DFT results

When Fe3Co3Ni4 [P4mm] (-1% uniaxial strain along [001]) is calculated with SevenNet-0 (machine-learned potential), the volume is 10.9 Å³ per atom.

When Au4CuIn2Sn [Pmm2] (at 4 GPa) is calculated with r2SCAN, the volume is 19.1 Å³ per atom.

When arsenic(III) selenide [No. 12] (uniaxially strained by +2% along [001], zero transverse strain) is calculated with CHGNet 0.3.0+D3(BJ) (machine-learned potential) (remark: doubtful: it relaxed to a cell whose proportions differ from the given one's by over 8%), the strain-induced change in total energy is 9.811 meV atom⁻¹ and the axial stress under uniaxial loading (tensile positive) is -0.281 GPa.

When Na2CuF4 [No. 14] (-1.5% (100) biaxial strain) is calculated with PET-OMat-S (machine-learned potential), the strain-induced change in total energy is 1.533 meV atom⁻¹ and the average in-plane stress (σ_xx + σ_yy)/2 (tensile > 0) is -1.281 GPa.

We ran PBE on LaYAl2O6 [Imm2] (+0.5% biaxial strain in the (001) plane) and found that its strain-induced change in total energy is 0.513 meV atom⁻¹ and its average in-plane stress (σ_xx + σ_yy)/2 (tensile > 0) is 1.795 GPa.

When Li2IrWO6 [No. 148] is calculated with LDA, the DOS within ~0.2 eV of E_F is 0.551 states/eV per atom, the spin polarization near the Fermi level is -41.19 % and the largest local spin magnetic moment μ_spin is 0.443 μB.

Experiment gives unstrained HgCr2S4 (Fd-3m) an optical gap of 1.4 eV (optical absorption edge). We ran PBEsol on spinel mercury chromium sulfide (uniaxially strained by -3% along [110], zero transverse strain) and found that its calculated VBM–CBM gap is 0.00 eV.

When ordered Cd0.5Zn0.5O [No. 160] is calculated with MACE-MPA-0 (machine-learned potential), the volume is 14.6 Å³ per atom.

We ran PBE on zinc silicon nitride [No. 156] and found that its C13 is 76.57 GPa, its C33 is 366.5 GPa, its C44 is 71.72 GPa, its ν_VRH is 0.268, its polycrystalline longitudinal elastic wave velocity v_l is 7.838 km s⁻¹ and its S-wave velocity of the polycrystalline material is 4.412 km s⁻¹.

When ordered Hf0.75Ti0.25O2 [No. 121] ([110] axis strained uniaxially by +2.4%) is calculated with PET-MAD-S 1.6 (machine-learned potential), the strain-induced change in total energy is 0.694 meV atom⁻¹ and the axial stress under uniaxial loading (tensile positive) is 1.418 GPa.

When Ni3Ag3Sn2 [Pmm2] (+0.8% uniaxial strain along [001]) is calculated with PBE, the a-axis lattice constant is 4.441 Å, the cell parameter along the b axis is 5.671 Å, the c is 5.162 Å, the D_calc is 9.415 g/cc, the average nearest-neighbor distance is 2.684 Å and the smallest first-neighbour distance of nickel is 2.627 Å.

We ran r2SCAN on BaLu2V2O7 [No. 44] and found that its largest local spin magnetic moment μ_spin is 1.800 μB.

We ran LDA on ScIn2GaO6 [No. 146] (+1% (0001) biaxial strain) and found that its hole effective mass (harmonic mean over directions) is 1.624 m₀, its strain-induced change in total energy is 2.673 meV atom⁻¹ and its average in-plane stress (σ_xx + σ_yy)/2 (tensile > 0) is 3.656 GPa.

We ran PBE on Mo2Fe [No. 69] (uniaxially strained by +3% along [001], zero transverse strain) and found that its net spin moment is 0.72 μB/atom.

Measurements on SrTiO3 (Pm-3m) find a volume of 11.85 Å³/atom (diffraction). We ran optB86b-vdW on tausonite (strontium titanium oxide) and found that its volume is 12.0 Å³ per atom.

We ran PET-MAD-S 1.6 (machine-learned potential) on TiHfCN [No. 123] and found that its bulk modulus K is 228 GPa.

We ran PBE on Cu2NiSn [Amm2] (+2% biaxial strain in the (001) plane, other dimensions held) and found that its DOS within ~0.2 eV of E_F is 0.448 states/eV per atom.

We ran r2SCAN on GeSi2O6 [No. 21] (+1.2% (100) biaxial strain) and found that its maximum first-shell bond length around oxygen is 1.729 Å and its out-of-plane strain normal to (100) is -1.175 %.

In experiments on NbSi2 (P6422), the volume is 14.60 Å³/atom (diffraction). When C40 niobium disilicide is calculated with r2SCAN, the volume is 14.5 Å³ per atom.

When ordered ZrGe0.5Si0.5O4 [No. 82] ([001] axis strained uniaxially by -3.6%) is calculated with PBEsol, the strain-induced change in total energy is 12.18 meV atom⁻¹ and the axial stress under uniaxial loading (tensile positive) is -10.72 GPa.

We ran LAK on Pb3Ge2Si [No. 156] and found that its DOS within ~0.2 eV of E_F is 0.130 states/eV per atom.

Measurements on CdGa2S4 (I-4) find a density of 4.03 g/cm³ (defect chalcopyrite) and a = 5.577, c = 10.08 Å (thiogallate). We ran PBE on defect chalcopyrite cadmium thiogallate [No. 82] and found that its D_calc is 3.822 g/cc, its average nearest-neighbor distance is 2.347 Å, its a-axis lattice constant is 5.644 Å, its c is 10.37 Å and its avg. NN distance at the S site (3 neighbors) is 2.396 Å.

We ran PBEsol on B3Sb2As [Imm2] and found that its electron effective mass is 0.30 m₀.

Experiment gives Pt3Al (P4/mbm) a formation enthalpy of -280 kJ/mol (quoted from the de Boer 1988 and Pretorius 1991 compilations). When Pt3Al [Pm-3m] is calculated with r2SCAN (remark: doubtful: it includes the strain energy of another functional's geometry), the formation enthalpy is -0.72 eV atom⁻¹.

We ran rev-vdW-DF2 on V2WTa2C5 [No. 166] and found that its volume is 10.1 Å³ per atom.

We ran HSE06@PBE on ordered WSe0.25Te1.75 [No. 156] (+1% (0001) biaxial strain) and found that its calculated VBM–CBM gap is 0.96 eV.

When gold(I) fluoride [No. 139] is calculated with PBEsol+D3(BJ), the DOS within ~0.2 eV of E_F is 0.989 states/eV per atom and the mean magnitude of the group velocity on the Fermi surface is 2.038 10⁵ m/s.

We ran rSCAN on LuLiH2F2 [No. 160] (P = 8 GPa) and found that its calculated VBM–CBM gap is 3.99 eV.

Measurements on InAs (P63mc) find a highest zone-centre phonon of 217.2 cm⁻¹ (nanostructure, 78 K, Raman scattering). We ran PBEsol on wurtzite indium(III) arsenide (remark: without LO-TO splitting) and found that its top zone-centre optical mode is 213 cm⁻¹.

When In3AlNSb3 [Pmm2] (+1% biaxial strain in the (001) plane) is calculated with PET-OMat-S (machine-learned potential), the volume is 29.0 Å³ per atom.

We ran PBEsol on InAl2N3 [No. 186] and found that its a-axis lattice constant is 3.240 Å, its c is 15.92 Å, its D_calc is 4.838 g/cc, its average nearest-neighbor distance is 1.924 Å, its smallest first-neighbour distance of nitrogen is 1.870 Å and its maximum first-shell bond length around nitrogen is 2.183 Å.

We ran PET-OMAD-S (machine-learned potential) on chalcopyrite copper gallium telluride [No. 122] and found that its frequency of the lowest Γ-point optical mode (negative values denote imaginary frequencies) is 50.02 cm⁻¹.